We ran PBEsol on Ag2ZnSnS4 (I-42m) (-1.5% biaxial strain in the (110) plane) and found that its volume is 22 Å³/atom. When zinc-blende CdS (F-43m) (-3% biaxial strain in the (001) plane) is calculated with PBEsol, the volume is 24 Å³/atom. In experiments on unstrained CdS (F-43m), the volume is 24.81 Å³/atom (diffraction). We ran PBEsol on hexagonal InC (P6$_{3}$mc, hexagonal) (on the lattice of InN) (remark: without LO-TO splitting) and found that its top optical phonon is 595 cm-1. When Sr2CrReO6 (Fm-3m) (-3.6% biaxial strain in the (111) plane, other dimensions held) is calculated with PBEsol (remark: doubtful), the mean distance to the nearest neighbour is 2.031 Å, the shortest distance from Sr to its first shell of neighbours is 2.647 Å and the longest distance from Sr to its first shell of neighbours is 2.724 Å. When hexagonal MnMoN$_{2}$ (P$\bar{6}$m2, hexagonal) (+1% biaxial strain in the (11-20) plane) is calculated with PBEsol, the volume is 9 Å³/atom. We ran r2SCAN on HfNb2TiO8 (Pm) (at 4 GPa) and found that its lattice constant a is 4.773 Å, its lattice constant b is 3.025 Å, its lattice constant c is 9.526 Å, its density is 6.523 g/cm³, its mean distance to the nearest neighbour is 1.984 Å and its shortest distance from O to its first shell of neighbours is 1.938 Å. When alpha-cristobalite SiO2 (P41212) (+2% biaxial strain in the (110) plane) is calculated with PET-OMAD-S (machine-learned potential), the volume is 16 Å³/atom. When unstrained SiO2 (P41212) is measured, the volume is 14.40 Å³/atom (338 K, diffraction). When alpha-CsPbBr$_{3}$ (-1% biaxial strain in the (111) plane) is calculated with PBE, the energy relative to the unstrained cell is 0.571 meV/atom and the mean in-plane stress, positive in tension is -0.198 GPa. When monoclinic Zr$_{2}$Ti$_{2}$Si$_{3}$Ge (Pm, monoclinic) is calculated with LDA, the energy of formation is -0.9 eV/atom. When trigonal Se (P3$_{1}$21, trigonal) is calculated with SevenNet-l3i5 (machine-learned potential) (remark: doubtful: it relaxed to a cell whose proportions differ from the given one's by over 8%), the volume is 35 Å³/atom. As measured, it has a volume of 26.10 Å³/atom (diffraction). When marcasite-type OsP$_{2}$ (+2% uniaxial strain along [100]) is calculated with PBEsol, the energy relative to the unstrained cell is 6.291 meV/atom and the uniaxial stress, positive in tension is 6.984 GPa. We ran rVV10 on tetragonal Sn$_{5}$Ge$_{3}$O$_{8}$ (P4mm, tetragonal) (P4mm order with 17% unlike pairs) and found that its energy relative to the Cm order is 2.153 meV/atom. We ran PBE+D3(BJ) on trigonal ordered ReS0.5Se0.5Te (P3m1) and found that its density of states within about 0.2 eV of the Fermi level is 0.773 states/eV per atom. We ran PBEsol on rhombohedral Al4C3 (R-3m) and found that its volume is 11 Å³/atom. When it is measured, the volume is 11.42 Å³/atom (diffraction). When zinc-blende SiGe (F-43m) is calculated with PBEsol, the shear modulus (Hill average) is 57.17 GPa, the Young's modulus (Hill average) is 138.8 GPa, the elastic constant C11 is 137.8 GPa, the elastic constant C12 is 52.40 GPa and the elastic constant C44 is 69.50 GPa. When monoclinic Ta$_{2}$VMn (P2/m, monoclinic) (+1% biaxial strain in the (001) plane) is calculated with LDA, the density of states within about 0.2 eV of the Fermi level is 0.905 states/eV per atom, the mean Fermi velocity is 4.059 10⁵ m/s, the energy relative to the unstrained cell is 2.551 meV/atom and the mean in-plane stress, positive in tension is 3.085 GPa. When CdMnTa2O7 (Ima2) is calculated with PBE+U, the net moment is 0.0 μB/atom. When vacancy-ordered double perovskite cesium hexachloroplatinate is calculated with HSE03, the calculated smallest direct gap is 3.160 eV. In the lab, it shows an optical gap of 2.16 eV (powder). When rutile SnO$_{2}$ (P4$_{2}$/mnm, tetragonal) (+1.5% biaxial strain in the (001) plane) is calculated with PBE, the strain normal to the (001) plane is -0.959 %. When tetragonal Sr$_{2}$ScNbO$_{6}$ (P4/mmm, tetragonal) is calculated with rSCAN (remark: doubtful: it includes the strain energy of another functional's geometry), the energy of formation is -3.3 eV/atom. When tetragonal La$_{2}$TiFeO$_{6}$ (P4/mmm, tetragonal) is calculated with HSE06 (remark: doubtful: the run may have ended in a false, metastable or unconverged electronic or spin state), the largest spin moment on one atom is 1.562 μB. We ran SevenNet-0+D3(BJ) (machine-learned potential) on monoclinic HfZrS$_{4}$ (P2/m, monoclinic) (+2% biaxial strain in the (100) plane) and found that its volume is 22 Å³/atom. We ran GW (G₀W₀@PBE) on monoclinic NaN$_{3}$ (at 6 GPa) and found that its calculated band gap is 7.8 eV. When ScGaAl2N4 (P-42m) is calculated with PET-OMAD-S+D3(BJ) (machine-learned potential), the elastic constant C44 is 98.34 GPa, the Poisson's ratio (Hill average) is 0.322, the longitudinal speed of sound in a polycrystal is 8.292 km/s, the transverse speed of sound in a polycrystal is 4.251 km/s and the elastic Debye temperature is 630.2 K. When tetragonal FePtNi$_{6}$ (P4/mmm, tetragonal) (-1% biaxial strain in the (110) plane) is calculated with PBEsol, the density of states within about 0.2 eV of the Fermi level is 1.243 states/eV per atom, the spin polarisation near the Fermi level is -59.66 %, the largest spin moment on one atom is 2.789 μB, the energy relative to the unstrained cell is 3.250 meV/atom and the mean in-plane stress, positive in tension is -4.527 GPa. When orthorhombic HfTa$_{2}$ZrSi$_{4}$ (Pmm2, orthorhombic) (+3% biaxial strain in the (001) plane) is calculated with r2SCAN, the lattice constant a is 3.132 Å, the lattice constant b is 8.762 Å, the lattice constant c is 5.040 Å, the density is 8.931 g/cm³, the mean distance to the nearest neighbour is 2.754 Å and the shortest distance from Hf to its first shell of neighbours is 2.857 Å. When hexagonal ZrRh$_{3}$B$_{2}$ (P6/mmm, hexagonal) is calculated with PBE, the density is 9.147 g/cm³, the mean distance to the nearest neighbour is 2.326 Å, the lattice constant a is 5.374 Å, the lattice constant c is 3.060 Å and the mean distance from the Rh site to its 4 nearest neighbours is 2.179 Å. We ran revPBE on tetragonal MgSnTe$_{2}$ (P4/mmm, tetragonal) and found that its energy of formation is -0.5 eV/atom. We ran r²SCAN+D3(BJ) on Ti$_{3}$C$_{2}$Ge MAX phase and found that its density of states within about 0.4 eV of the Fermi level is 0.298 states/eV per atom. We ran PBE on BaSr2Ti3O9 (P-3m1) (+2% biaxial strain in the (0001) plane, other dimensions held) and found that its mean electron mass is 0.61 m_e. We ran PET-OMAD-S (machine-learned potential) on orthorhombic MoReS$_{2}$Te$_{2}$ (Imm2, orthorhombic) (+1.5% biaxial strain in the (001) plane) and found that its energy relative to the unstrained cell is 2.750 meV/atom and its mean in-plane stress, positive in tension is 1.279 GPa. When tetragonal TiZr$_{2}$VN$_{4}$ (P4mm, tetragonal) is calculated with PBE, the net moment is 0.2 μB/atom.